orthorhombic SnPd4Sb3 (Imm2, No. 44); linear response in r²SCAN; electron-phonon coupling λ in r2SCAN: 0.47
Ba12Pd5Cu (C2/m); linear response in r²SCAN; electron-phonon coupling λ in r2SCAN: 0.21
α-Zr (P63/mmc); linear response in r²SCAN; electron-phonon coupling λ in r2SCAN: 0.54; vs experiment: electron–phonon coupling constant = 0.41 (hcp)
Y6N5F (C2/m); linear response in r²SCAN; electron-phonon coupling λ in r2SCAN: 0.32
rock-salt InTe; linear response in r²SCAN; electron-phonon coupling λ in r2SCAN: 0.79; vs experiment: electron–phonon coupling constant = 0.78 (polycrystal, by McMillan's formula, McMillan equation from Tc and calorimetric Debye temperature)
rhombohedral NbTiC2 (R-3m, No. 166); linear response in r²SCAN; electron-phonon coupling λ in r2SCAN: 0.57
cubic Ru2ZrHf (Fm-3m, No. 225); linear response in r²SCAN; electron-phonon coupling λ in r2SCAN: 0.13